{"formula": "HfTiO4", "sg": "P-4m2", "xc": "PBEsol", "volume [Å³ per atom]": 10}
{"formula": "ordered InSb0.5As0.5", "sg": "R3m, #160", "xc": "PBE", "volume [Å³ per atom]": 33}
{"formula": "BaCaZr2O6", "sg": "Cmcm", "xc": "MACE-MPA-0 (machine-learned potential)", "volume [Å³ per atom]": 14}
{"formula": "SnCdO2", "sg": "P4mm, #99", "xc": "vdW-DF2", "volume [Å³ per atom]": 21}
{"formula": "Zn2HgCdS4", "sg": "P3m1, #156", "case": "P3m1 atomic arrangement with 20% mixed pairs", "xc": "Stillinger-Weber (force field)", "volume [Å³ per atom]": 22}
{"formula": "indium phosphide", "sg": "R-3m, #166", "xc": "SevenNet-0 (machine-learned potential)", "volume [Å³ per atom]": 27, "expt.": "InP (F-43m): volume 25.27 Å³/atom (diffraction)"}
{"formula": "FeAs2", "sg": "Pnnm", "xc": "RPBE", "volume [Å³ per atom]": 16, "expt.": "volume 15.23 Å³/atom (diffraction)"}
{"formula": "NiPdGe2", "sg": "P2_1/m, #11", "case": "-3% (010) biaxial strain", "xc": "PBEsol", "volume [Å³ per atom]": 14}